Computed values

Task: estimate the r2SCAN result for NaNb$_{2}$O$_{4}$ in Pbcm, No. 57.
Answer: volume 12.9 Å³/atom

Q: What does HSEsol give for Cs12Pb11ZnBr24Cl12 in P1?
A: The volume is 36.1 Å³/atom.

Q: What does HSEsol give for pyrochlore O$_{7}$Ti$_{2}$Y$_{2}$?
A: The volume is 11.3 Å³/atom.
When it is measured, the volume is 11.70 Å³/atom (293 K, diffraction).

Task: estimate the r²SCAN+rVV10 result for P$_{2}$S$_{6}$Zn$_{2}$ in R$\bar{3}$, No. 148.
Answer: volume 19.7 Å³/atom

Q: What does r2SCAN give for Ag2 Mg1 Si1 Te4 in I-42m, no. 121?
A: The volume is 31.3 Å³/atom.

Task: estimate the r2SCAN result for La$_{4}$O$_{13}$Si$_{3}$Sr in P6$_{3}$, No. 173.
Answer: volume 14.1 Å³/atom

Task: estimate the r2SCAN result for fcc Cu.
Answer: volume 11.4 Å³/atom
As measured, it has a volume of 11.81 Å³/atom (diffraction).

Task: estimate the PBEsol result for AsNiTa in Pnma, No. 62.
Answer: volume 13.8 Å³/atom

Task: estimate the r2SCAN result for Ag$_{2}$AlInS$_{3}$Se in P1, No. 1.
Answer: volume 23.6 Å³/atom

Task: estimate the r²SCAN+rVV10 result for AgPbCuTe3 in P21/m.
Answer: volume 27.4 Å³/atom

Q: What does HSE06 give for GeLiNdO$_{4}$ in Pbcn, No. 60?
A: The volume is 11.7 Å³/atom.
In the lab, it shows a volume of 11.72 Å³/atom (diffraction).

Q: What does r2SCAN give for La$_{3}$NiPt in P2$_{1}$/m, No. 11?
A: The volume is 27.0 Å³/atom.

Task: estimate the r²SCAN+rVV10 result for Pb3Bi2S6 in C2/m.
Answer: volume 26.2 Å³/atom
Experiment gives Pb3Bi2S6 (Cmcm) a volume of 25.89 Å³/atom (diffraction).

Q: What does r²SCAN+rVV10 give for CF$_{5}$NS$_{2}$ in P$\bar{1}$, No. 2?
A: The volume is 14.4 Å³/atom.
Experiment gives it a volume of 15.72 Å³/atom (diffraction).

Task: estimate the r²SCAN+rVV10 result for Tl2CdGeS4 in I-42m.
Answer: volume 24.4 Å³/atom

Q: What does r²SCAN+rVV10 give for CaCs$_{4}$I$_{6}$ in R$\bar{3}$c, No. 167?
A: The volume is 49.6 Å³/atom.

Q: What does r²SCAN+U give for Ca$_{24}$Co$_{5}$GaO$_{36}$ in P$\bar{3}$, No. 147?
A: The volume is 12.1 Å³/atom.

Q: What does r²SCAN+rVV10 give for Ba$_{3}$GaN$_{3}$ in P6$_{3}$/m, No. 176?
A: The volume is 22.4 Å³/atom.

Q: What does r2SCAN give for A-site-ordered perovskite CaMn$_{3}$O$_{12}$V$_{4}$?
A: The volume is 10.0 Å³/atom.

Q: What does r²SCAN+D4 give for 1T'-TaTe$_{2}$?
A: The volume is 27.1 Å³/atom.
In the lab, it shows a volume of 26.32 Å³/atom (diffraction).

Q: What does PBEsol give for N$_{4}$Sc$_{5}$ in C2/m, No. 12?
A: The volume is 12.5 Å³/atom.

Q: What does r2SCAN give for AuBiY in F$\bar{4}$3m, No. 216?
A: The volume is 27.4 Å³/atom.

Q: What does PBE0 give for SrCrHf7O16 in P1?
A: The volume is 12.5 Å³/atom.

Task: estimate the r2SCAN result for RhGe in Pnma.
Answer: volume 15.1 Å³/atom
In the lab, it shows a volume of 15.01 Å³/atom (diffraction).